DFT results

Compound & Space group & System & experiment & Functional & Remark & Calculated band gap [eV] \\
\hline
WMo8 & I4/mmm & +3.6% biaxial strain in the (100) plane, other dimensions held & - & DFT-PBEsol & - & 0.00 \\
rhombohedral tantalum gallium carbide (Ta$_2$GaC) & R$\bar{3}$m, No. 166 & - & - & DFT-HSE06 & - & 0.00 \\
2H-GaP & - & -2.25% biaxial strain in (11$\bar{2}$0), no Poisson relaxation & GaP (P63mc): band gap 2.19 eV (nanostructure, film, 10 K, photoluminescence excitation) & DFT-HSE06 & - & 1.86 \\
HfZrRh2As2 & R3m & - & - & DFT-HSE06 & - & 1.52 \\
Fe3Ni & P63/mmc & - & - & PBEsol+DMFT & not the ground state & 0.00 \\
monoclinic K$_2$PbS$_3$SeTh & Pm, No. 6 & - & - & DD-r2SCANH+SOC & - & 3.11 \\
ZnPbF6 & R-3 & - & - & DD-RSH-CAM & - & 7.53 \\
InAlP2 & P3m1 & - & In0.5Al0.5P (zincblende random alloy, F-43m): smallest direct gap 2.6 eV (film, low-temperature optical absorption) & DFT-HSE06 & - & 2.20 \\
rhombohedral BaPdAgCd intermetallic & R3m, No. 160 & - & - & DFT-HSE06 & - & 0.00 \\
CsNaMoCl6 & P312 & +2.4% biaxial strain in the (0001) plane & - & DFT-HSE06 & - & 1.54 \\
hexagonal barium calcium selenide (BaCa$_3$Se$_4$) & P6$_3$/mmc, No. 194 & - & - & PBE0 & - & 3.42 \\
tetragonal Au$_2$NiGa intermetallic & P4/mmm, No. 123 & - & - & DFT-HSE06 & - & 0.00 \\
CaZn5S4Se2 & P3m1 & - & - & optB86b-vdW & - & 1.38 \\
monoclinic AsMg$_3$P$_7$Sr$_2$ & Cm, No. 8 & - & - & DSH & - & 1.61 \\
orthorhombic MgAgAl intermetallic & Imma, No. 74 & - & - & HISS & - & 0.00 \\
monoclinic titanium vanadium carbide (Ti$_2$V$_3$C$_4$) & C2/m, No. 12 & at p = 4 GPa & - & HISS & - & 0.00 \\
cubic AcClS & F$\bar{4}$3m, No. 216 & biaxial ε$_∥$ = +1%, (111) plane & - & HSE12 & - & 5.08 \\
In3PAsSb & Imm2 & - & - & DFT-HSE06 & - & 0.41 \\
rhombohedral magnesium cadmium sulfide (Mg$_2$Cd$_3$S$_5$) & R$\bar{3}$m, No. 166 & biaxial ε$_∥$ = +2%, (10$\bar{1}$0) plane & - & WC & - & 0.76 \\
tetragonal Ti$_4$Zn$_3$Hg intermetallic & I4/mmm, No. 139 & - & - & DFT-r2SCAN & - & 0.00 \\
HfO2 & Pmn21 & - & HfO2 (phase not stated): band gap 6.0 eV (gate dielectric) & DFT (LDA) & - & 3.64 \\
hexagonal Zr$_3$RuAl$_3$Sn$_2$ intermetallic & P$\bar{6}$2m, No. 189 & - & - & optB88-vdW & - & 0.00 \\
monoclinic MgO$_3$Si & C2/m, No. 12 & - & MgO3Si (enstatite, Pbca): band gap 8.8 eV (300 K, normal-incidence specular reflectance) & vdW-DF3-opt1 & - & 4.72 \\
tetragonal aluminum phosphide (AlP) & P4$_2$/mnm, No. 136 & biaxial ε$_∥$ = -3%, (100) plane & unstrained AlP (F-43m): band gap 2.45 eV (300 K) & evGW@r2SCAN & - & 2.86 \\